Computed values

* SnSSe (P63mc, #186): PBE+D3(BJ) density of states within about 0.2 eV of the Fermi level 0.384 states/eV per atom
* ZrCo6Ge3Si3 (P-6m2, #187), +1.6% biaxial strain in the (0001) plane: r²SCAN volume 12.7 Å³ per atom
* FeCo3 intermetallic (Pmm2, #25), +1% biaxial strain in the (001) plane: CHGNet 0.3.0 (machine-learned potential) volume 11.0 Å³ per atom
* Cs2Pb2Cl3I3 (P-4m2, #115): GGA-PBEsol mean electron effective mass 0.35 electron masses
* cubic perovskite CsMgF3, +1.5% uniaxial strain along [111]: WC calculated smallest direct gap 6.801 eV
* WMo3Te8 (tungsten molybdenum telluride) (Imm2, #44), -1.5% biaxial strain in the (010) plane: DFT-LDA (remark: doubtful) mean electron effective mass 0.43 electron masses
* InGa2Al3P6 (indium gallium aluminum phosphide) (Cm, #8), +0.8% uniaxial strain along [001]: SevenNet-l3i5 (machine-learned potential) energy relative to the unstrained cell 0.305 meV/atom, uniaxial stress, positive in tension 0.569 GPa
* thortveitite-type Mg2As2O7, +3% biaxial strain in the (010) plane, other dimensions held: PET-OMat-S (machine-learned potential) (remark: without LO-TO splitting) highest zone-center phonon frequency 896 cm⁻¹ [experimental value: unstrained Mg2As2O7 (C2/m): highest zone-centre phonon = 1006 cm⁻¹ (powder, highest infrared absorption maximum)]